Calculated properties

compound & symmetry & experiment & functional & mean atomic volume [Å3/atom] \\
\hline
FeCrO3 & C2/m & - & DFT-r2SCAN & 11 \\
Cs$_{3}$Mo$_{5}$S$_{10}$Br$_{3}$ & Pmn2$_{1}$ & - & r2SCAN+rVV10 & 27 \\
rubidium lead bromide RbPbBr$_{3}$ & R$\bar{3}$ & - & r2SCAN+rVV10 & 40 \\
potassium osmium bromide K$_{2}$OsBr$_{6}$ & P2$_{1}$/c & K2OsBr6 (Fm-3m): volume = 30.35 Å³/atom (diffraction) & r2SCAN+rVV10 & 30 \\